lithium nickel oxide LiNi₄O₈ [C2/m, no. 12]
functional: r2SCAN+U
modulus of rigidity: 46 GPa
Young's modulus E: 115 GPa

Lu2Mn2O7 [Fd-3m]
functional: r2SCAN+U
mass density: 8.04 g/cm^3
energy relative to competing phases: -66 meV atom⁻¹

GaAsO₄ [I4₁md, no. 109]
functional: DFT-r2SCAN
mass density: 6.05 g/cm^3
energy relative to competing phases: 54 meV atom⁻¹
atomisation energy per atom: 4.44 eV atom⁻¹
experimental value: GaAsO4 (hexagonal, P3121): density 4.2 g/cm³ (calculated from X-ray cell)

vanadium phosphide VP₄ [C2/c, no. 15]
functional: DFT-r2SCAN
atomic volume: 17 Å³ per atom

ScAsO₃ [R3̄, no. 148]
functional: DFT-r2SCAN
mass density: 3.65 g/cm^3
energy relative to competing phases: 42 meV atom⁻¹
atomisation energy per atom: 5.58 eV atom⁻¹

PdSeS [Cc, no. 9]
functional: r2SCAN+rVV10
modulus of rigidity: 36 GPa
Young's modulus E: 91 GPa

potassium copper sulfide KCu₃S₂ [P3̄m1, no. 164], (0001) surface plane
functional: r2SCAN+rVV10
surface energy: 0.3 J/m²

Zn2TeS [I-42d], wavelength: 405, thickness: 500, diameter: 20, bias: 1.2, gap: HSE06, bands: semilocal
functional: HSE06, with r2SCAN's spin-orbit correction
theoretical energy gap of the photodiode's absorbing layer: 2.30 eV

magnesium hydride MgH₂ [P3̄1m, no. 162]
functional: DFT-HSE06
theoretical bandgap energy: 4.9 eV

Nb-Ru-Cd-Sn compound Nb₂Ru₄CdSn [I4₁/amd, no. 141]
functional: DFT-HSE06
theoretical E_g^dir: 0.10 eV

magnesium scandium nitride MgSc₇N₈ [Fm3̄m, no. 225]
functional: DFT-r2SCAN
mass density: 4.15 g/cm^3
energy relative to competing phases: 63 meV atom⁻¹
atomisation energy per atom: 6.20 eV atom⁻¹
DOS at E_F: 0.21 per eV per atom

Sc-Pd-Au compound Sc₃Pd₂Au₄ [I4/mmm, no. 139], spin-orbit: if heavy
functional: Ziman's formula (on r2SCAN's electron-phonon coupling, with PBEsol's spin-orbit correction)
phonon-limited TCR at room temperature (r2SCAN, including any SOC correction): 0.354 % per K

BaB₃N₃F₂ [P1̄, no. 2]
functional: r2SCAN+rVV10
atomic volume: 12 Å³ per atom

niobium vanadium technetium oxide Nb₈V₂Tc₄O₇ [P4/mmm, no. 123]
functional: DFT-r2SCAN
modulus of rigidity: 141 GPa
Young's modulus E: 358 GPa

magnesium titanium nitride Mg₃Ti₄N₇ [C2/m, no. 12]
functional: DFT-r2SCAN
modulus of rigidity: 182 GPa
Young's modulus E: 432 GPa

potassium sodium nickel oxide K₃Na₃Ni₄O₈ [P1, no. 1]
functional: DFT-r2SCAN
remark: the magnetic order is undecided
largest site-resolved magnetic moment: 0.37 μB
saturation magnetization: 0.09 T
lowest energy among non-FM spin configurations, referenced to FM: 0.0 meV per magnetic atom

calcium vanadium oxide CaV₄O₁₁ [C2/m, no. 12]
functional: DFT-r2SCAN
mass density: 2.96 g/cm^3
energy relative to competing phases: 24 meV atom⁻¹
atomisation energy per atom: 5.90 eV atom⁻¹

Rh2H3 [R-3c], (10-14) surface
functional: DFT-r2SCAN
surface energy: 1.0 J/m²

zinc beryllium nitride ZnBe₂N₂ [P3̄m1, no. 164]
functional: DFT-HSE06
atomic volume: 8 Å³ per atom

Al₃Ge₂Sb₃ [R3m, no. 160], temperature: 300
functional: Boltzmann equation in the hybrid HSE06
HSE06-BTE ⟨κ_l⟩ at room temperature: 30.01 W/m-K
lattice thermal conductivity along the least conductive direction at room temperature (BTE, HSE06): 25.51 W/m-K
highest-to-lowest directional ratio of lattice thermal conductivity κ_l at room temperature obtained by solving the BTE with HSE06: 1.26
mean relative phonon linewidth at room temperature (HSE06): 0.3 %
relative coherence contribution to the lattice thermal conductivity at room temperature (BTE, HSE06): 0.74 %

calcium manganese germanide Ca₈MnGe [P4/nmm, no. 129], wavelength: 555, thickness: 10
functional: r2SCAN, for the best-conducting or the mean polarisation
remark: above a zero of ε1 at 0.15 eV that is too damped to count
lowest plasmon excitation energy (polarization-averaged or polarized along the best-conducting direction): 9.65 eV

SnCdAgCs₄Sb [Cm, no. 8]
functional: r2SCAN+rVV10
incompressibility: 15 GPa

β-LiAsSe₂ (110)
functional: r2SCAN+rVV10
surface energy: 0.3 J/m²

Ga₂ZnGeN₄ [I4̄, no. 82]
functional: DFT-r2SCAN
atomic volume: 11 Å³ per atom

β-GaSe (0001) [P6₃/mmc, no. 194]
functional: r2SCAN+rVV10
ionization energy: 5.7 eV
experimental value: GaSe (P-6m2): ionisation energy 5.4 eV (ultraviolet photoemission in ultrahigh vacuum)

sodium nickel tin oxide Na₂NiSnO₄ [P2/m, no. 10]
functional: Boltzmann equation in r2SCAN+U
remark: without scattering by spins
ratio of κ_ph along the most conductive direction to that along the least conductive (300 K, Boltzmann equation, r²SCAN+U): 2.26
lattice thermal conductivity along the least conductive direction at room temperature (BTE, r2SCAN+U): 5.70 W/m-K
r2SCAN+U direction-averaged lattice thermal conductivity κ_L at room temperature: 9.37 W/m-K

Sn₃Te₂Se [Pnma, no. 62]
functional: DFT-HSE06
theoretical bandgap energy: 0.5 eV

Be3GeP2Te2 [P-4m2]
functional: r2SCAN+rVV10
mass density: 4.40 g/cm^3
energy relative to competing phases: 28 meV atom⁻¹
atomisation energy per atom: 3.85 eV atom⁻¹

magnesium tin sulfide Mg₂SnS₄ [Cmmm, no. 65]
functional: r2SCAN+rVV10
theoretical bandgap energy: 1.6 eV
experimental value: Mg2SnS4 (orthorhombic, Pnma): band gap 2.05 eV (approximate)

Pr-Cu-Ga compound PrCu₂Ga₃ [P6/mmm, no. 191]
functional: DFT-r2SCAN
electrical resistivity at 300 K: 18 micro-ohm cm

indium vanadium oxide InVO₄ [Cmcm, no. 63]
functional: the Bethe-Salpeter equation for an X-ray absorption spectrum (on r2SCAN's bands)
Bethe–Salpeter O 1s photoabsorption cross section at the lowest-energy peak: 2.61 Mb

Ta-Mo compound TaMo [Cmmm, no. 65]
functional: the Boltzmann equation for a metal (r2SCAN, scaled by Ziman's formula, with PBEsol's spin-orbit correction)
r2SCAN Ziman electron-phonon resistivity at 77 K, SOC-corrected where applicable: 0.99 micro-ohm cm